With SG4, we obtain for rhombohedral Hg2 Se1 Te1 in R3m a softest optical mode frequency at q = 0 (negative if unstable) of 17.95 cm^-1. With r2SCAN meta-GGA, we obtain for In3Ga3P4Sb2 in P3m1 a mass density of 4.933 g cm⁻³, a mean nearest-neighbour distance of 2.497 Å, a unit-cell parameter a of 4.170 Å, a cell length c of 20.59 Å and an average distance from the P site to its 4 nearest neighbors of 2.510 Å. Calculations on chalcopyrite AgTlSe2 with MS2 (remark: doubtful: it includes the strain energy of another functional's geometry) yield a heat of formation of -0.1 eV atom⁻¹. Calculations on orthorhombic Ag1 Cu4 Pt4 Ti1 in Pmmm (at 5 gigapascals) with PET-OMat-S (machine-learned potential) yield a softest optical mode frequency at q = 0 (negative if unstable) of 40.84 cm^-1. Calculations on ZnCd4SSe4 in Imm2 with GGA-PBEsol yield a computed smallest direct gap of 0.604 eV. Calculations on tetragonal As2 Cr3 O2 Sr2 in I-4m2 with HISS yield a net magnetic moment μ of 0.4 μB/atom. Calculations on NiWO4 in P2/c (+2% biaxial strain in the (001) plane, other dimensions held) with r2SCAN meta-GGA (remark: not the ground state; without LO-TO splitting) yield a highest optical phonon frequency at Γ of 854 cm^-1. Measurements on unstrained NiWO4 (wolframite, monoclinic, P2/c) find a highest zone-centre phonon of 891 cm⁻¹ (powder, Raman). With GGA-PBEsol, we obtain for trigonal Al2 Fe3 Sn1 in P-3m1 an average DOS within approximately ±0.2 eV of the Fermi level of 1.012 states/eV per atom, a spin polarization around the Fermi energy of -53.62 % and a maximum atom-resolved spin moment of 0.450 Bohr magnetons. With HSE06 hybrid DFT, we obtain for In2TlAl2Sb5 in Imm2 a computed smallest direct gap of 0.474 eV. Calculations on tetragonal Ag1 Mn2 Te4 Tl1 in I-42m with PBEsol+DMFT yield a maximum dynamically screened moment of a d shell in the paramagnetic state of 4.805 Bohr magnetons and a maximum instantaneous local moment of a d shell of 4.826 Bohr magnetons. With GGA-PBEsol, we obtain for Sr2CdO3 in I4/mmm (remark: without LO-TO splitting) a highest optical phonon frequency at Γ of 482 cm^-1. Calculations on triclinic Al2 Au2 S3 Se1 in P1 with WC (remark: doubtful: it includes the strain energy of another functional's geometry) yield an enthalpy of mixing ΔH_mix from the C2/c end members AuAlS2 and AuAlSe2 of 7.487 meV/atom. Calculations on Cd2Sn2SSe2Te in Pmm2 with DFT-LDA yield a cell volume per atom of 24 Å³/atom. Calculations on hexagonal N2 V1 Y1 in P63/mmc with AM05 yield a cell volume per atom of 11 Å³/atom. Calculations on tetragonal Ag1 Cu1 Hf2 in P4mm with HSE06 hybrid DFT yield a bulk modulus B_0 of 122 GPa. With r2SCAN meta-GGA, we obtain for trigonal Al1 As2 In5 P4 in P3m1 (under biaxial strain of +2.4% in the (0001) plane) (remark: without LO-TO splitting) a highest optical phonon frequency at Γ of 421 cm^-1. With PET-OMAD-S+D3(BJ) (machine-learned potential), we obtain for rhombohedral Ge1 P1 Te3 in R-3 (under biaxial strain of -3% in the (0001) plane) a strain energy of 12.32 meV/atom and an average in-plane normal stress (+ tensile, − compressive) of -2.634 GPa. Calculations on orthorhombic B3 C1 Mo6 in Amm2 (under biaxial strain of -0.5% in the (001) plane) with GGA-PBEsol yield a computed energy gap of 0.0 eV. With GGA-PBEsol, we obtain for rhombohedral As7 Ga3 In4 in R3m (remark: without LO-TO splitting) a highest optical phonon frequency at Γ of 256 cm^-1. Calculations on monoclinic Pt1 Sr4 in P2/m with GGA-PBEsol yield a bulk modulus B_0 of 16 GPa. With r2SCAN meta-GGA, we obtain for monoclinic Ge1 Si6 Sn1 in Pm (under +0.75% shear between [100] and [001]) a softest optical mode frequency at q = 0 (negative if unstable) of 54.36 cm^-1. With MACE-MPA-0 (machine-learned potential), we obtain for tetragonal Nb4 W1 in I4/m ((001) biaxial strain, ε_∥ = +1.5%, ε_⊥ = 0) a strain energy of 10.48 meV/atom and an average in-plane normal stress (+ tensile, − compressive) of 6.056 GPa. Calculations on cubic Ge1 Sn1 V6 in Pm-3 with GGA-PBEsol yield a computed energy gap of 0.0 eV. Calculations on Ba2SrH3O3Br3 in R3 with HSE06+BSE yield a n_BSE(589 nm) of 1.917.